compound, space group, case, method, remark, result, lab value
ThPbI5Br, "Cc, No. 9", "Ta at the Th position (Ta_Th), 1 out of 4", DFT (r2SCAN), -, cell spin magnetic moment 1 μB; largest atomic spin magnetic moment 0.570 μB, -
A15 Ta3Sn, -, "Co at the Sn position (Co_Sn), doped with 25% cobalt", WC, -, DOS near E_F (about ±0.4 eV) 1.169 states/eV per atom, -
Sc4IrCo2, "R-3m, No. 166", "(10-11)-oriented surface, d_slab = 11.2 Å", hybrid DFT (HSE06), -, work function φ 2.87 eV, -
Sr6Si2SO, "C2/m, No. 12", -, MS1, -, m_e* 0.32 m0, -
Ag2HgGeSOTe2, "P1, No. 1", -, DFT (PBEsol), -, elastic Debye temperature θ_D 141.6 K, -
rutile-type ZrO2, -, -, hybrid DFT (HSE06), -, average volume per atom 12.8 Å^3/atom, ZrO2 (P21/c): volume = 11.72 Å³/atom (diffraction)
IrAlF6, "R-3, No. 148", "(10-10)-oriented surface, d_slab = 7.1 Å", hybrid DFT (HSE06), -, conduction band minimum below the vacuum level 5.95 eV, -
CaCo4In6, "I-42m, No. 121", "(001)-oriented surface, d_slab = 4.8 Å", HISS, doubtful, work function φ 4.10 eV, -
ZrTi3C2, "P-3m1, No. 164", "P at the C position (P_C) (next to 6 Ti), 1 out of 12", DFT (r2SCAN), -, substitution energy -0.08 eV, -
As2S2Se, "P21/c, No. 14", -, MACE-MPA-0+D3(BJ) (machine-learned potential), doubtful: it relaxed to a cell whose proportions differ from the given one's by over 8%, ΔE_f -0.17 eV atom⁻¹, -
InGa2BP4, "Pm, No. 6", -, r²SCAN+D3(BJ), doubtful: it includes the strain energy of another functional's geometry, ΔE_f -0.29 eV atom⁻¹, -
LaRuSn, "C2/m, No. 12", "neutral Ru self-interstitial (Ru_i), supercell of 36 atoms", DFT (PBEsol), -, DOS near E_F (about ±0.4 eV) 0.585 states/eV per atom, -